Simulation summary

We ran PBE+D3(BJ) on a nanosheet of ordered SnS<sub>0.25</sub>Se<sub>1.75</sub> in Pm (layer number N = 1) and found that its enthalpy of formation is -0.3 eV per atom.
We ran MS2 on ordered Al<sub>0.25</sub>In<sub>0.75</sub>Sb in P-43m and found that its enthalpy of formation is -0.1 eV per atom.
When spinel MgIn<sub>2</sub>O<sub>4</sub> is calculated with MACE-MPA-0+D3(BJ) (machine-learned potential), the enthalpy of formation is -2.1 eV per atom.
When ScAlAs<sub>2</sub> in R-3m is calculated with optB86b-vdW (remark: doubtful: it includes the strain energy of another functional's geometry), the enthalpy of formation is -0.7 eV per atom.
Experimentally, BP (F-43m) has a formation enthalpy of -115 kJ/mol (give or take 0.024, from β-rhombohedral boron and white phosphorus, at 298 K, by fluorine combustion calorimetry). We ran PBEsol+D3 on zinc-blende BP in F-43m (remark: doubtful: it includes the strain energy of another functional's geometry) and found that its enthalpy of formation is -0.5 eV per atom.
When Sn<sub>2</sub>Sb<sub>2</sub>Te<sub>5</sub> in R3m is calculated with vdW-DF-cx (remark: doubtful: it includes the strain energy of another functional's geometry), the enthalpy of formation is -0.2 eV per atom.
We ran SevenNet-0+D3(BJ) (machine-learned potential) on a nanosheet of ordered Bi<sub>2</sub>S<sub>1.5</sub>Se<sub>1.5</sub> in C2/m (layer number N = 1) and found that its enthalpy of formation is -0.4 eV per atom.
When Rb2SnI6 in Fm-3m is calculated with MACE-MPA-0 (machine-learned potential), the enthalpy of formation is -1.0 eV per atom.
When Zr3TiGaAl3 in Pm is calculated with PBE, the enthalpy of formation is -0.4 eV per atom.
We ran LDA on InGaAl4N6 in Cm (remark: doubtful: it includes the strain energy of another functional's geometry) and found that its enthalpy of formation is -1.3 eV per atom.
When ullmannite-type NiSbSe is calculated with PBE (remark: doubtful: it includes the strain energy of another functional's geometry), the enthalpy of formation is -0.3 eV per atom.
In experiments on InSe (phase not stated), the formation enthalpy is -28 kcal/mol (298 K). When β-InSe in P63/mmc is calculated with r2SCAN+rVV10 (remark: doubtful: it includes the strain energy of another functional's geometry), the enthalpy of formation is -0.7 eV per atom.
When PdNiGe2 in Pmn21 is calculated with PBEsol (remark: doubtful: it includes the strain energy of another functional's geometry), the enthalpy of formation is -0.4 eV per atom.
When CaMg<sub>9</sub>Co<sub>2</sub> in P6/mmm is calculated with r2SCAN (remark: doubtful: it includes the strain energy of another functional's geometry), the enthalpy of formation is 0.2 eV per atom.
We ran PBE on ordered Ga<sub>0.6</sub>Al<sub>0.4</sub>P in Cm and found that its enthalpy of formation is -0.5 eV per atom.
When RbK5Cl6 in C2/m, #12 is calculated with SevenNet-l3i5 (machine-learned potential), the enthalpy of formation is -2.0 eV per atom.
We ran LDA on Pd<sub>4</sub>TeSe<sub>3</sub>S<sub>4</sub> in P1 (remark: doubtful: it includes the strain energy of another functional's geometry) and found that its enthalpy of formation is -0.3 eV per atom.
We ran AM05 on Fe<sub>3</sub>NiAs<sub>8</sub> in P2/m (remark: doubtful: it includes the strain energy of another functional's geometry) and found that its enthalpy of formation is -0.3 eV per atom.
We ran PET-OMAD-S (machine-learned potential) on ordered Sn<sub>0.5</sub>Ge<sub>0.5</sub>Te in C2/m and found that its enthalpy of formation is -0.2 eV per atom.
When SnGe in P63/mmc is calculated with PET-OMAD-S (machine-learned potential), the enthalpy of formation is 0.1 eV per atom.
We ran PBE on PdTeSe in P213 (remark: doubtful: it includes the strain energy of another functional's geometry) and found that its enthalpy of formation is -0.2 eV per atom.
When a sheet of ScAgP2S6 in P-31c (1 layer) is calculated with LDA, the enthalpy of formation is -0.8 eV per atom.
When CoPd<sub>3</sub>Si<sub>8</sub> in Pmmm is calculated with SevenNet-0 (machine-learned potential), the enthalpy of formation is -0.3 eV per atom.
Experiment gives SrSe (Fm-3m) a formation enthalpy of -385.8 kJ/mol (298 K). We ran r2SCAN on rock-salt SrSe and found that its enthalpy of formation is -2.4 eV per atom.